Computed values

crystal; symmetry; case; functional; remark; calculated band gap [eV]; expt.
LaYO3; P-3m1, trigonal; -1% axial strain in the [0001] direction; AM05; -; 3.9; -
CuIn2PSe2; I-4m2, tetragonal; pressure: 4 GPa; GW (G0W0@HSE06); -; 0.7; -
TlSnGaF6; P3, trigonal; -; DSH; -; 7.1; -
TaVMo2; Cmmm; -; HSE; -; 0.0; -
ordered In0.75Al0.25As; P3m1, trigonal; under biaxial strain of +1.5% in the (0001) plane; r2SCAN+D3(BJ)-ATM; -; 0.6; -
CaNi2PdZn2; P-3m1, trigonal; -; HSE03; -; 0.0; -
TaNb2N3; P4/mmm, tetragonal; -; MS1; -; 0.0; -
Pt2AgGa2; P-3m1, trigonal; at the lattice parameters of Pt2ZnGa2; HISS; -; 0.0; -
LiAg4Cl5; I4/m; -; HSE; -; 2.7; -
NaIrSe2; R3m, rhombohedral; at the lattice parameters of NaIrS2; HSE; -; 1.7; -
HfAu5Al4; P4/mmm, tetragonal; at the lattice parameters of HfIr5Al4; HISS; -; 0.0; -
CdHg5S4Te2; P3m1, trigonal; [11-20] axis strained by +3%, remaining dimensions unchanged; HSE; -; 0.0; -
SrBi2SnO6; R3, rhombohedral; pressure: 4 GPa; HSE; -; 4.1; -
Mo2CSi; P6_3/mmc, hexagonal; -; mBEEF; -; 0.0; -
Sb2SiO5; Cmc21; -; HSE; -; 3.8; -
Ti2CAs; P6_3/mmc, hexagonal; -; LAK; -; 0.0; -
Cs3Rb3Au4I2; C2/m, monoclinic; -; DD-r2SCANH; -; 4.4; -
MgZn2SSe2; I-4m2, tetragonal; +3% equibiaxial strain in (100), other strain components zero; HSE; -; 2.7; -
CaAgMgSi2; I-4m2; -; HISS; -; 0.0; -
LaAuIn5; P4/mmm; -; HSE; -; 0.0; -
CsLiSnBr4Cl2; C2, monoclinic; -3% equibiaxial strain in (001), other strain components zero; SG4; -; 2.3; -
In2Ga3P3As2; R3m, rhombohedral; -; HSE; -; 1.0; -
Al2Se5; I4/m, tetragonal; under biaxial strain of -1% in the (001) plane; r²SCAN; -; 1.9; -
LiBeAs; P4/nmm, tetragonal; +3% equibiaxial strain in (100), other strain components zero; HSE06@PBE; -; 1.5; -
Cs2Y2MgCdSe6; Amm2, orthorhombic; at the lattice parameters of Cs2Y2MgZnSe6; r²SCAN; -; 2.8; -
AgCN; R3m, rhombohedral; -; GW (G0W0@r2SCAN); -; 5.8; -
PtSe2; Pnnm; -; HSE; -; 0.0; PtSe2 (1T, P-3m1): band gap = 0.62 eV (film, bilayer, scanning tunneling spectroscopy)
Cu2GeS3; Imm2, orthorhombic; -; HSE; doubtful; 0.7; Cu2GeS3 (Cc): band gap = 1.59 eV (exciton photoluminescence)
BaPbBO3Br; P3; -2.4% biaxial strain in the (0001) plane; HSE; -; 5.2; -
GaAlNSb; Pmc2_1, orthorhombic; -; HSE; -; 0.0; -
W2CuCS2; P3m1, trigonal; -; HSE12s; -; 0.0; -
YCo2SiAs; Fmm2, orthorhombic; -; HSE; -; 0.0; -